Calculated properties

| compound | symmetry | system | method | remark | result | expt. |
|---|---|---|---|---|---|---|
| Sc5Ni | C2/m | - | DFT (PBEsol) | - | computed E_gap 0.00 eV | - |
| NbGaBa2O6 | Fm-3m, #225 | - | DD-r2SCANH | - | computed E_gap 5.52 eV | - |
| NaCl-type mercury sulfide | - | - | RPA@r2SCAN | - | E_f -0.10 eV/atom | HgS (P3121): formation enthalpy = -58.16 kJ/mol (298 K, red form) |
| IrCsF6 | R-3m, #166 | +1.5% [0001] uniaxial strain | DFT (PBEsol) | - | total magnetic moment per atom 0.25 μB per atom | - |
| SnHfS3Te | P3m1 | on the lattice of SnPtS3Te | r2SCAN+rVV10 | - | computed E_gap 0.00 eV | - |
| Al3Nb4 | I4/mmm, #139 | (001) biaxial strain, ε = -3% | r2SCAN meta-GGA | - | cell volume per atom 16.8 Å³/atom | - |
| Ga6NiSr | P4/mmm, #123 | - | LDA (VWN) | - | density of states within about 0.2 eV of the Fermi energy 0.287 states/eV per atom | - |
| IrRe3 | Pm-3m, #221 | - | DFT-LDA | - | cell volume per atom 14.1 Å³/atom | - |
| SnCuAg2Te4 | C2, #5 | - | DFT (PBEsol) | - | cell volume per atom 29.9 Å³/atom | - |
| phosphorus | P42/mnm, #136 | - | PBEsol+D3 | - | cell volume per atom 15.4 Å³/atom | P (Cmce): volume = 19.03 Å³/atom (293 K, diffraction) |
| Zn6IrEuBa | P3m1, #156 | lattice fixed to that of BaCaIrZn6 | HSE06 hybrid DFT | - | density of states within about 0.2 eV of the Fermi energy 0.411 states/eV per atom; DOS spin polarization near E_F 4.32 %; largest local spin magnetic moment μ_spin 6.986 Bohr magnetons | - |
| Y4NO3 | Pm-3m | - | HSE06 hybrid DFT | - | lowest zone-centre optic mode frequency (negative when imaginary) 165.7 1/cm | - |
| barium fluorosilicate | R-3, #148 | lattice fixed to that of SrSiF6 | DFT (PBEsol) | - | optical transition energy (median) 16.84 eV | - |
| Ni5GaSe2 | I4/mmm | -3% biaxial strain in the (001) plane | TASK | - | density of states within about 0.2 eV of the Fermi energy 0.453 states/eV per atom | - |
| In8La2SrBa5 | I4/mmm, #139 | - | r2SCAN meta-GGA | - | cell length a 5.885 Å; cell parameter along the c axis 33.29 Å; volumetric mass density 5.675 g/cc; nearest-neighbor distance averaged over all atoms 3.539 Å | - |
| Ta2Mo5Co | Pmmm | - | PET-OMat-S (machine-learned potential) | - | shear modulus (VRH average) 87.85 GPa; E_Hill 233.4 GPa; ν (Hill average) 0.328; v_L (polycrystal) 5.383 km/s; isotropic aggregate V_S 2.721 km/s; Debye temperature from elastic constants 362.3 K | - |
| ScHI2 | R3m, #160 | - | M11-L | - | computed E_gap 2.32 eV | - |
| K2Au4AsP | C2 | C2 order | r2SCAN meta-GGA | doubtful: it includes the strain energy of another functional's geometry | E_f -0.38 eV/atom | - |
| V2CuSe4 | C2/m, #12 | - | DFT-LDA | doubtful: it includes the strain energy of another functional's geometry | E_f -0.59 eV/atom | - |
| Rh5NiCu4 | P3m1 | - | SevenNet-0 (machine-learned potential) | - | lowest zone-centre optic mode frequency (negative when imaginary) 31.65 1/cm | - |
| ordered Ta0.5Nb0.5N | P-3m1, #164 | (11-20) biaxial strain, ε = +1.5% | r2SCAN+rVV10 | doubtful | average band velocity magnitude at E_F 4.638 10⁵ m/s | - |
| VTiTaGe3 | Imm2 | at 10 GPa | optB88-vdW | - | density of states within about 0.2 eV of the Fermi energy 0.787 states/eV per atom | - |
| IrRu2Ti3 | I4/mmm, #139 | I4/mmm atomic arrangement with 67% mixed pairs | DFT-LDA | - | computed E_gap 0.00 eV | - |
| Ti2PBi | P63/mmc, #194 | - | r2SCAN meta-GGA | - | E_f -0.86 eV/atom | - |
| sodium hexafluoroiridate(IV) | P-31m, #162 | (0001) biaxial strain, ε = +0.5% | HSE06 hybrid DFT | - | total magnetic moment per atom 0.11 μB per atom | - |
| Cu4Pb4TeSSe4 | P-1, #2 | (100) biaxial strain, ε = +1.2% | r2SCAN meta-GGA | - | cell length a 6.561 Å; b-axis lattice constant 7.488 Å; cell parameter along the c axis 8.256 Å; volumetric mass density 7.708 g/cc; nearest-neighbor distance averaged over all atoms 2.585 Å; shortest Te nearest-neighbour distance 2.692 Å | - |
| SeO2 | P42/mbc | +6.75% shear strain between [110] and [001] | HSE06+D3(BJ) | - | strong-absorption onset (α = 10 μm⁻¹) 5.450 eV; R at 589 nm 11.38 %; real refractive index (589 nm) 2.018; extinction coefficient at 589 nm 0.000; real refractive index (193 nm) 2.723; extinction coefficient at 193 nm 1.207 | unstrained SeO2 (P42/mbc): refractive index = 1.76 (at 589 nm) |
| Bi2Na2O2SSe | Cm, #8 | - | SCAN+rVV10 | doubtful: it includes the strain energy of another functional's geometry | energy relative to the P4mm ordering 1.978 meV/atom | - |
| Co6PtGe4 | P3m1 | - | DFT (PBEsol) | - | compression modulus 186 GPa | - |
| Be2Cu2Ca3P4 | P-3m1, #164 | - | PET-OMAD-S (machine-learned potential) | - | C44 44.90 GPa; ν (Hill average) 0.227; v_L (polycrystal) 6.558 km/s; isotropic aggregate V_S 3.896 km/s; Debye temperature from elastic constants 499.5 K | - |
| YLaRb2Te4 | P2/m, #10 | - | r2SCAN meta-GGA | - | compression modulus 28 GPa | - |
| YFeB | P4/nmm | +1% biaxial strain in the (001) plane | DFT (PBEsol) | - | cell volume per atom 15.7 Å³/atom | - |